Simulation summary

compound	space group	expt.	theory	remark	theoretical band gap [eV]
CsNa<sub>2</sub>Sb	Pmmn, #59	-	HSE06 hybrid DFT	-	1.0
Sr<sub>4</sub>NiPdCu<sub>2</sub>	Pmma, #51	-	r2SCAN meta-GGA	-	0.0
Sr<sub>3</sub>Cd<sub>6</sub>Sb<sub>4</sub>P<sub>2</sub>	C2/m, #12	-	HSE06 hybrid DFT	-	0.9
TbAgSe<sub>2</sub>	P2<sub>1</sub>2<sub>1</sub>2<sub>1</sub>, #19	-	HSE06 hybrid DFT	4f levels left out	2.0
Na4CdO3	Imm2	-	HSE06 hybrid DFT	-	2.6
Ca<sub>3</sub>GeSe<sub>4</sub>	R3m, #160	-	HSE06 hybrid DFT	-	1.4
NaCl-type CsI	-	CsI (Pm-3m): band gap 6.2 eV	HSE06 hybrid DFT	-	5.0
RaPt	Pm-3m, #221	-	GGA-PBE	-	0.0
Si<sub>3</sub>P<sub>2</sub>	C2/m, #12	-	HSE06 hybrid DFT	-	1.9
VH2BO5	P-1	-	HSE06 hybrid DFT	-	4.1
Na<sub>3</sub>Cu<sub>3</sub>P<sub>2</sub>	R-3m, #166	-	HSE06 hybrid DFT	-	1.0
Ca<sub>4</sub>SbCl<sub>5</sub>	C2/m, #12	-	HSE06 hybrid DFT	-	1.9